Q: What does PET-MAD-S 1.6 (machine-learned potential) give for CGe3Pb2Si2 [Cmm2]?
A: The V/N is 22.9 A^3/atom.

Q: What does r²SCAN give for Li7Zn [Fm-3m]?
A: The V/N is 18.3 A^3/atom.

Task: estimate the PET-OMat-S (machine-learned potential) result for MgMn3Ni3Sc5 [Imm2].
Answer: V/N 16.7 A^3/atom

Q: What does GGA-PBEsol give for Ba2Cd4Si3GeO14 [Pm]?
A: The V/N is 16.0 A^3/atom.

Q: What does GGA-PBEsol give for Pt5Ag [P4/mmm]?
A: The V/N is 15.3 A^3/atom.

Q: What does GGA-PBEsol give for Cu4Ga3Zn [R-3m]?
A: The V/N is 13.0 A^3/atom.

Q: What does MACE-MPA-0 (machine-learned potential) give for B2O6Sr3 [R-3c]?
A: The V/N is 14.1 A^3/atom.
Experiment gives it a volume of 13.48 Å³/atom (diffraction).

Task: estimate the PET-MAD-S 1.6 (machine-learned potential) result for anti-K2NiF4-type Bi2Ca4O.
Answer: V/N 26.3 A^3/atom

Task: estimate the GGA-PBEsol result for ordered Si0.5Ge0.5 [P-6m2].
Answer: V/N 21.4 A^3/atom

Q: What does WC give for Br2HIn [I4/mcm]?
A: The V/N is 26.2 A^3/atom.

Task: estimate the r²SCAN result for C2HfSi [R3m] (under uniaxial strain of +0.75% in the [0001] direction).
Answer: V/N 13.1 A^3/atom

Task: estimate the r²SCAN result for N6TaTiZr4 [Amm2] (+1% (100) biaxial strain).
Answer: V/N 11.6 A^3/atom

Q: What does r2SCAN+D4 give for CO2 [P4_2/mnm] (P41212 starting geometry)?
A: The V/N is 14.0 A^3/atom.
As measured, CO2 (Pa-3) has a volume of 14.82 Å³/atom (150 K, diffraction).

Q: What does PET-MAD-S 1.6 (machine-learned potential) give for ordered Ta0.5Nb0.5C [C2/m]?
A: The V/N is 11.2 A^3/atom.

Q: What does rev-vdW-DF2 give for ordered Hf0.5Zr0.5S0.5Te0.5Se [Pm] (-2.25% (100) biaxial strain)?
A: The V/N is 25.0 A^3/atom.

Q: What does N12 give for As2Cr [Pnn2] (2.5 GPa)?
A: The V/N is 15.7 A^3/atom.

Task: estimate the LAK result for AgF3Li2 [P-3m1] (6 GPa).
Answer: V/N 9.5 A^3/atom

Task: estimate the r²SCAN result for AuIn2Ni2Pd [Cmmm].
Answer: V/N 17.7 A^3/atom

Task: estimate the GGA-PBEsol result for Pt2S8SnTi [C2/m] (under uniaxial strain of +1.6% in the [001] direction).
Answer: V/N 20.6 A^3/atom

Q: What does AM05 give for Ca3OZn [Pm-3m] (-2% (110) biaxial strain)?
A: The V/N is 21.1 A^3/atom.

Task: estimate the GGA-PBEsol result for BCCo2Rh2Y4 [I4/mmm].
Answer: V/N 17.2 A^3/atom

Task: estimate the MACE-MPA-0 (machine-learned potential) result for BaNi3 [R-3m] (+1.5% (0001) biaxial strain).
Answer: V/N 20.6 A^3/atom

Task: estimate the MACE-MPA-0 (machine-learned potential) result for Bi4SbSc5 [I4/m].
Answer: V/N 26.9 A^3/atom

Q: What does LDA give for CCl3F3Si [C2/m] (1 GPa)?
A: The V/N is 17.2 A^3/atom.
When CCl3F3Si (C2/m) at ambient pressure is measured, the volume is 21.24 Å³/atom (diffraction).

Task: estimate the GGA-PBEsol result for BeCd6Te7 [R3] (remark: doubtful).
Answer: V/N 31.8 A^3/atom

Task: estimate the vdW-DF-cx result for BiNa2Rb [Pmmn] (remark: doubtful: it relaxed to a cell whose proportions differ from the given one's by over 8%).
Answer: V/N 37.6 A^3/atom

Q: What does GGA-PBEsol give for ordered Hf0.5Zr0.5Ta0.5Nb0.5Sn [Ama2]?
A: The V/N is 20.5 A^3/atom.

Q: What does r²SCAN give for C2TaTi3Tl2 [P3m1] (3 GPa)?
A: The V/N is 15.1 A^3/atom.

Task: estimate the PET-OMAD-S (machine-learned potential) result for CoRhRu6Sc8 [Cmmm].
Answer: V/N 15.7 A^3/atom

Q: What does WC give for FeIr3 [Pm-3m]?
A: The V/N is 13.6 A^3/atom.

Task: estimate the HSE06+D3 result for fcc Ar [Fm-3m] (+1.6% (111) biaxial strain).
Answer: V/N 43.6 A^3/atom

Task: estimate the r2SCAN+rVV10 result for HfN [P6_3/mmc] (under uniaxial strain of -1.5% in the [0001] direction).
Answer: V/N 11.4 A^3/atom
When unstrained HfN (Fm-3m) is measured, the volume is 11.53 Å³/atom (diffraction).